Calculated properties

According to optB88-vdW, AlN (aluminium nitride) [#187] has a mean atomic volume of 12.2 Å³/atom. As measured, AlN (P63mc) has a volume of 10.43 Å³/atom (diffraction).
According to PBE, Sn3Ge3N8 [#6] (+0.75% isotropic strain within the (100) plane) has a theoretical electronic band gap of 0.52 eV.
At the LDA level, a sheet of Ge2SeTe shows an ionization potential of 4.30 eV.
According to GW (G₀W₀@PBEsol), MgZn2O3 [#156] has a theoretical lowest direct band-gap energy E_dir of 2.751 eV. Experiment gives MgZn2O3 (alloy, P63mc) a band gap of 3.99 eV (film, optical transmission).
At the PBEsol level, Ba3SnNb2O9 [#164] shows a theoretical lowest direct band-gap energy E_dir of 1.071 eV.
At the PBEsol level, a sheet of InI (indium monoiodide) (strained -1.6% along both in-plane axes) shows a theoretical electronic band gap of 1.91 eV.
At the r2SCAN+D3(BJ)-ATM level, BiIn3SeTe5 [Cm] shows an effective mass of electrons of 0.36 m0.
According to PET-OMat-S (machine-learned potential), Sr2MnPtO6 [#123] has a lowest zone-center optical phonon frequency (negative if imaginary) of -258.7 cm-1.
According to HSE06, TlGaSeTe [#160] has a theoretical lowest direct band-gap energy E_dir of 0.511 eV.
At the HSE06 level, a sheet of Ga2TeSe (+4.5% uniaxial strain along the shortest lattice vector, other dimensions fixed) (remark: doubtful) shows an electron affinity of 4.42 eV.
At the PBEsol level, Mn2PI [#166] (remark: not the ground state) shows a density of states N(E) averaged over approximately EF ± 0.2 eV of 0.717 states/eV per atom, a ⟨vF⟩ of 2.460 10⁵ m/s, a DOS spin polarization near EF of -30.78 % and a largest local spin magnetic moment μ_spin of 2.588 μ_B.
According to PBEsol, AuLiAl4 [Cccm] has a formation enthalpy of -0.19 eV/atom.